Q: What does GGA-PBEsol give for orthorhombic Ti-Ta-Al compound TiTaAl4 [No. 38]?
A: The volume is 15.7 Å³ per atom.

Task: estimate the GGA-PBE result for monoclinic Fe-Co compound Fe6Co [No. 12] (-1.5% uniaxial strain along [001]).
Answer: volume 11.4 Å³ per atom

Task: estimate the GGA-PBEsol result for tetragonal Co-Al compound Co15Al4 [No. 123] (-3% biaxial strain in the (001) plane).
Answer: calculated band-gap energy 0.00 eV

Q: What does PBEsol+D3(BJ) give for monoclinic InAl3SbAs3 [No. 8]?
A: The average electron effective mass is 0.10 m0.

Q: What does Stillinger-Weber (force field) give for a freestanding sheet of WMoS2Se2?
A: The lowest ω_opt(Γ) (< 0 if imaginary) is 126.9 1/cm.

Task: estimate the HSE result for tetragonal Ba2RuSnO6 (barium ruthenium tin oxide) [No. 123].
Answer: largest atomic spin magnetic moment 1.449 μ_B

Q: What does GGA-PBEsol give for HfZrC2 [P4/mmm]?
A: The volume is 12.5 Å³ per atom.

Task: estimate the DFT-LDA result for hexagonal Ge3Si [No. 186].
Answer: lattice parameter a 3.931 Å, c-axis length 12.88 Å, mass density 4.738 g/cm³ and mean NN distance 2.394 Å

Task: estimate the GGA-PBE result for hexagonal Li-Ag compound Li2Ag [No. 191].
Answer: volume 16.4 Å³ per atom

Q: What does GFN1-xTB (tight binding) give for trigonal W4Se7Te [No. 156] (+1.5% biaxial strain in the (0001) plane)?
A: The calculated band-gap energy is 0.87 eV.

Q: What does AM05 give for rhombohedral Ni-Pt compound NiPt [No. 166]?
A: The net spin moment is 0.48 Bohr magnetons per atom.
Measurements on NiPt (disordered, Fm-3m) find a saturation moment per atom of 0.25 μB (disordered, vibrating sample magnetometer).

Task: estimate the PET-MAD-S 1.6 (machine-learned potential) result for trigonal Pb2GeSTe2 [No. 156].
Answer: bulk modulus 30 GPa

Q: What does GGA-PBEsol give for trigonal HfMoCN [No. 156] (-2.4% biaxial strain in the (0001) plane)?
A: The volume is 10.9 Å³ per atom.

Task: estimate the LAK result for monoclinic MgZnO2 (magnesium zinc oxide) [No. 8] (Cm order with 56% unlike pairs).
Answer: calculated band-gap energy 2.59 eV
As measured, MgZnO2 (alloy, P63mc) has a band gap of 4.5 eV (film).

Task: estimate the GGA-PBE result for a freestanding sheet of GeBi2Te4.
Answer: ionization potential 5.12 eV

Q: What does HSE give for cubic PbSnO3 (lead tin oxide) [No. 221] (on the lattice of PbTiO3)?
A: The calculated Eg (direct) is 4.102 eV.
When unstrained PbSnO3 (Fd-3m) is measured, the band gap is 2.8 eV (powder, UV-vis diffuse reflectance).

Task: estimate the GGA-PBE result for Mg3Cd2O5 [Immm].
Answer: hole effective mass (harmonic mean over directions) 1.540 m0

Q: What does GGA-PBEsol give for Fe4Co [Fmmm] (+6.75% shear strain between [100] and [010]) (remark: doubtful)?
A: The average DOS within approximately ±0.2 eV of the Fermi level is 0.951 states/eV per atom.

Q: What does GGA-PBE give for cubic NiAs2 (nickel arsenide) [No. 225]?
A: The formation energy is -0.13 eV per atom.

Q: What does GGA-PBEsol give for AlB2-type ZrB2?
A: The mass density is 6.199 g/cm³, the mean NN distance is 2.057 Å, the lattice parameter a is 3.155 Å, the c-axis length is 3.508 Å and the mean bond length between the Zr site and its 12 nearest neighbours is 2.528 Å.
When ZrB2 (P6/mmm) is measured, the density is 6.1 g/cm³ (hexagonal, hP3) and a = 3.16, c = 3.53 Å (AlB2 type, approximate).

Q: What does GGA-PBE give for tetragonal YInN2 (yttrium indium nitride) [No. 129] (+1.5% biaxial strain in the (001) plane) (remark: doubtful)?
A: The average ε∞ is 9.946.

Q: What does PBE+D3 give for rhombohedral MgZnNI [No. 160] (at 16 GPa)?
A: The volume is 14.6 Å³ per atom.

Q: What does GGA-PBEsol give for rhombohedral MgBi2TiO6 (magnesium bismuth titanium oxide) [No. 148]?
A: The volume is 12.2 Å³ per atom.

Q: What does WC give for trigonal Co-Pt-Ni compound CoPt2Ni [No. 156] (+3% biaxial strain in the (0001) plane, other dimensions held)?
A: The calculated band-gap energy is 0.00 eV.